## In₃Te (space group Pnma, #62), (001)-oriented surface, film thickness 9.7 Å
OFR2 results
remark: doubtful: it includes the strain energy of another functional's geometry
E_surf: 0.30 J m-2

## CaNi₂P₄ (space group Fddd, #70), (100)-oriented surface, film thickness 5.1 Å
r2SCAN results
mean NN distance: 2.252 angstrom
distance between the top and bottom atomic planes of the slab: 4.407 angstrom
shortest interatomic contact: 2.113 angstrom

## CaCuCl₄ (space group I4/mcm, #140)
HSE06 results
magnetic moment: 0.17 μ_B/atom

## La₃Cr₂N₆ (space group I4/mmm, #139), (101)-oriented surface, film thickness 11.2 Å
r2SCAN results
remark: doubtful
magnetic moment: 0.26 μ_B/atom

## CaMnCl₆ (space group C2, #5)
r²SCAN+rVV10 results
effective mass of electrons: 1.66 m_0

## Nb2WMo6 (space group C2/m)
r2SCAN results
a-axis lattice constant: 13.12 angstrom
b-axis lattice constant: 4.491 angstrom
unit-cell parameter c: 5.285 angstrom
crystal density: 10.82 g cm⁻³
mean NN distance: 2.739 angstrom
lattice angle β of the conventional cell: 111.4 °

## La₂SeSTe₄ (space group Pm, #6)
rev-vdW-DF2 results
DOS within ~0.4 eV of E_F: 0.195 states/eV per atom

## Cs₂NaFeCl₆ double perovskite, (110)-oriented surface, film thickness 7.3 Å
HISS results
calculated bandgap energy: 4.04 eV
lab value: bulk Cs2NaFeCl6 (cubic ordered double perovskite, Fm-3m): band gap = 2.48 eV (single crystal, 90 K, optical absorption)

## Ag₂AsS₃ (space group Imm2, #44), (010)-oriented surface, film thickness 11.4 Å
PBEsol results
work function: 5.46 eV

## trirutile-type NiTa₂O₆, (001)-oriented surface, film thickness 4.5 Å
r2SCAN results
electron affinity (EA): 7.12 eV

## Lu2Si2O7 (space group C2/m), Pt substituting for Si, 1 in 6
PBEsol results
remark: doubtful
calculated largest eigenvalue gap in the neighborhood of the Fermi level: 1.225 eV
lab value: undoped Lu2Si2O7 (C2/m): optical gap = 7.15 eV (10 K, exciton peak in synchrotron VUV luminescence excitation)

## L21 Ni₂CuSn
WC results
calculated bandgap energy: 0.00 eV

## ZnTe (space group P4/nmm)
r²SCAN+rVV10 results
polycrystalline shear modulus in the Voigt-Reuss-Hill approximation: 14.55 GPa
Hill Young's modulus E_H: 35.83 GPa
elastic constant C11: 77.90 GPa
elastic constant C12: 5.51 GPa
elastic constant C13: 12.35 GPa
elastic constant C33: 19.62 GPa
lab value: ZnTe (F-43m): shear modulus = 23.4 GPa, Young's modulus = 61 GPa (literature aggregate value)

## CaPd₄Al₆ (space group P6̄m2, #187), neutral Al vacancy (V(Al)) (11-fold site), 33 atoms per supercell, pure elements as reference
r2SCAN results
defect formation energy: 2.03 eV

## ADP (H₆PNO₄) (space group I4̄2d, #122), Si on the P site (Si(P)), site fraction 1/4
mBEEF results
total magnetic moment per cell: 0.999 Bohr magnetons

## Sr₂Au₄Ga₃Al (space group P4̄m2, #115), neutral Ga antisite on the Au site (Ga(Au)) (site 1 of 3), periodic cell with 30 atoms
r²SCAN+D4 results
DOS within ~0.4 eV of E_F: 0.405 states/eV per atom

## Sr₄In₂Au₆SnGe₇ (space group I4̄2m, #121)
r2SCAN results
heat of formation: -0.50 eV per atom

## SnGe6Si (space group Cm), neutral Si vacancy, 32-atom cell
PBEsol results
DOS within ~0.4 eV of E_F: 0.186 states/eV per atom

## D019 MoCo₃, (0001)-oriented surface, film thickness 6.0 Å
WC results
magnetic moment: 0.43 μ_B/atom

## IrCo₂Al, slab model of the (110) surface, around 7 Å in thickness
HSE06 results
remark: doubtful
work function: 4.21 eV

## La₃CrAlS₇ (space group P6₃, #173), neutral S self-interstitial (Sᵢ), 24 atoms per supercell, pure elements as reference
r²SCAN+rVV10 results
remark: doubtful: the cells may differ in a second way, such as a distortion that only some of them made, so their differences needn't come from the stated change
defect formation energy: 1.29 eV

## RhPoBr (space group C2/m, #12), nanosheet, 2-layer slab
rVV10 results
cleavage energy: 0.48 J m-2

## LiCaBi (space group Pnma, #62), (100)-oriented surface, film thickness 11.5 Å
mBEEF results
remark: doubtful: the cell's symmetry or starting geometry may have kept it from a lower structure
ionisation energy: 3.62 eV

## Ba3FeSb2O6 (space group P-3m1), (10-10) surface, 5.0 Å film
r2SCAN results
remark: not the ground state; doubtful
spin polarization near E_F: 78.42 %